DFT results

[rev-vdW-DF2] SnBeSSe (space group P-6m2), at 4 GPa: calculated energy band gap = 0.3 eV
[r²SCAN] Ga6AsSb5 (space group Cm): volume = 28 Å^3/atom
[PET-OMAD-S (machine-learned potential)] TaWAs2 (space group Pmm2): volume = 16 Å^3/atom
[PBE] elpasolite CLLC: calculated smallest direct gap = 4.549 eV
[PBE+D3] LaCeCu2Sn2 (space group P-3m1) (remark: doubtful): DOS near E_F (about ±0.2 eV) = 1.204 states/eV per atom, spin polarization near the Fermi level = 72.08 %
[PET-OMAD-S (machine-learned potential)] rock salt lanthanum monoselenide: volume = 27 Å^3/atom; vs expt.: volume 27.65 Å³/atom (diffraction)
[LDA+U] TiSiS4 (space group P2): volume = 29 Å^3/atom
[MACE-MPA-0 (machine-learned potential)] HfWZr2S8 (space group C2/m): formation energy per atom = -1.3 eV/atom
[r²SCAN+D3(BJ)] Sc2TeSe (space group P3m1): volume = 25 Å^3/atom
[r²SCAN] SnGeTe2 (space group R-3m): calculated smallest direct gap = 0.341 eV
[PBE] W3ReS2Se6 (space group Pm): DOS near E_F (about ±0.4 eV) = 0.220 states/eV per atom
[r²SCAN] ordered Na2S0.5Se0.5 (space group Amm2): directionally averaged hole effective mass (harmonic mean) = 0.563 m0
[HSE06@PBE] wurtzite aluminum arsenide: calculated smallest direct gap = 2.406 eV; vs expt.: AlAs (F-43m): smallest direct gap 3.1 eV
[PBE] La2ZrN2S2 (space group P-6m2): volume = 21 Å^3/atom
[PBE0@PBE] SnWO5 (space group Pmn21), -4.5% (010) biaxial strain, out-of-plane dimension fixed: calculated energy band gap = 3.5 eV
[PBEsol] Zr2HfSnTe8, sheet, under an in-plane biaxial strain of -0.8% (remark: doubtful): DOS near E_F (about ±0.2 eV) = 0.307 states/eV per atom
[PBEsol] LiMnSnO4 (space group Pmc21), spins alternating (001) planes: largest single-site spin moment (m_max) = 3.598 Bohr magnetons, energy relative to the FM-initialized state = 6.51 meV per Mn atom
[MACE-MPA-0 (machine-learned potential)] Cd3Ga2SnO8 (space group Cm): shear modulus (VRH average) = 35.95 GPa, Young's modulus E in the Hill approximation = 98.81 GPa, Poisson's ratio (Hill) = 0.374, polycrystalline longitudinal sound velocity = 5.281 km/s, S-wave velocity of the polycrystalline material = 2.366 km/s, θ_D^el = 334.9 K
[EAM (force field)] hexagonal Mg2Ni (space group P6222), +1.2% biaxial strain in the (11-20) plane (remark: doubtful: it relaxed to a cell whose proportions differ from the given one's by over 8%): volume = 19 Å^3/atom; vs expt.: unstrained Mg2Ni (P6222): volume 17.25 Å³/atom (diffraction)
[PBEsol+D3] CaZn2 (space group Imma), at 3 gigapascals: DOS near E_F (about ±0.2 eV) = 0.500 states/eV per atom
[PBE] NbN (space group I41md): mass density = 8.113 g/cc, mean nearest-neighbour distance = 2.224 Å, unit-cell edge length a = 2.911 Å, lattice constant c = 10.33 Å, mean distance d_avg of the 6 nearest atoms from the N site = 2.239 Å; vs expt.: NbN (cubic, Fm-3m): density 8.47 g/cm³ (298 K)
[PET-OMat-S (machine-learned potential)] CuZr2 (space group I4/mmm): lowest q = 0 optical phonon frequency ν_opt (minus sign if imaginary) = 126.2 cm⁻¹
[PET-OMat-S (machine-learned potential)] FePt2Mn (space group Pmmm) (remark: not the ground state): volume = 14 Å^3/atom
[PBE] TiMo (space group Pm-3m): volume = 16 Å^3/atom